Q: What does r²SCAN give for NaCl-type scandium antimonide?
A: The cell volume per atom is 25 A^3/atom.
Measurements on it find a volume of 25.05 Å³/atom (diffraction).

Task: estimate the DFT-LDA result for monoclinic AlBP2 (space group Cm, no. 8).
Answer: cell volume per atom 16 A^3/atom

Task: estimate the GGA-PBEsol result for tetragonal Fe2Ni3Pt3 (space group P4mm, no. 99).
Answer: cell volume per atom 13 A^3/atom

Q: What does GGA-PBEsol give for trigonal BiGaN2 (space group P3m1, no. 156)?
A: The cell volume per atom is 16 A^3/atom.

Task: estimate the GGA-PBE result for monoclinic As2GaHgZn (space group P2/m, no. 10).
Answer: cell volume per atom 22 A^3/atom

Q: What does PET-OMAD-S (machine-learned potential) give for orthorhombic B3N2P (space group Imm2, no. 44) (under uniaxial strain of -0.8% in the [100] direction)?
A: The cell volume per atom is 8 A^3/atom.

Q: What does r²SCAN+rVV10 give for Li2MnCoP2 (space group P-4m2) (-0.5% biaxial strain in the (001) plane)?
A: The cell volume per atom is 13 A^3/atom.

Q: What does optB88-vdW give for tetragonal BaClP (space group I4mm, no. 107)?
A: The cell volume per atom is 32 A^3/atom.

Task: estimate the DFT-LDA result for orthorhombic F4LiNi (space group Cmmm, no. 65).
Answer: cell volume per atom 9 A^3/atom

Task: estimate the GGA-PBE result for hexagonal Ir6MoSi6 (space group P6/mmm, no. 191).
Answer: cell volume per atom 15 A^3/atom

Task: estimate the DFT-LDA result for orthorhombic ordered Sc0.5In0.25Ga0.25N (space group Fmmm, no. 69).
Answer: cell volume per atom 11 A^3/atom

Q: What does revPBE give for CsCl-type LiPb (under uniaxial strain of -2.4% in the [110] direction)?
A: The cell volume per atom is 23 A^3/atom.
In the lab, unstrained LiPb (Pm-3m) shows a volume of 21.84 Å³/atom (diffraction).

Task: estimate the EAM (force field) result for tetragonal Co3FeNi3Pt (space group P-4m2, no. 115).
Answer: cell volume per atom 11 A^3/atom

Q: What does PET-MAD-S 1.6 (machine-learned potential) give for orthorhombic Ag3Hg2Zr3 (space group Pmm2, no. 25)?
A: The cell volume per atom is 20 A^3/atom.

Q: What does vdW-DF-cx give for rhombohedral SbSc3Te6 (space group R3m, no. 160)?
A: The cell volume per atom is 30 A^3/atom.

Q: What does r²SCAN give for NiAs-type chromium antimonide (ferromagnetic)?
A: The cell volume per atom is 21 A^3/atom.
Experimentally, CrSb (P63/mmc) has a volume of 19.88 Å³/atom (diffraction).

Q: What does GGA-PBEsol give for tetragonal BaO6PbSn2 (space group P4/mmm, no. 123)?
A: The cell volume per atom is 14 A^3/atom.

Task: estimate the PET-OMAD-S (machine-learned potential) result for trigonal InN3ScY (space group P3m1, no. 156) (under biaxial strain of -3% in the (0001) plane).
Answer: cell volume per atom 12 A^3/atom

Task: estimate the SevenNet-l3i5 (machine-learned potential) result for TaCo2Al (space group P4/mmm) (remark: doubtful: it relaxed to a cell whose proportions differ from the given one's by over 8%).
Answer: cell volume per atom 13 A^3/atom

Q: What does r²SCAN give for triclinic Al3As4P4Sb5 (space group P1, no. 1) (remark: doubtful: it relaxed to a cell whose proportions differ from the given one's by over 8%)?
A: The cell volume per atom is 26 A^3/atom.

Q: What does PET-OMat-S (machine-learned potential) give for orthorhombic O5RuW (space group Amm2, no. 38)?
A: The cell volume per atom is 13 A^3/atom.

Q: What does rVV10 give for MoTaS4 (space group P-6m2)?
A: The cell volume per atom is 19 A^3/atom.

Q: What does r²SCAN give for Pb2HfTiO6 (space group I4mm) (+1% biaxial strain in the (100) plane)?
A: The cell volume per atom is 13 A^3/atom.

Task: estimate the optB88-vdW result for cubic InLi (space group Pm-3m, no. 221).
Answer: cell volume per atom 20 A^3/atom
Measurements on InLi (Fd-3m) find a volume of 19.53 Å³/atom (diffraction).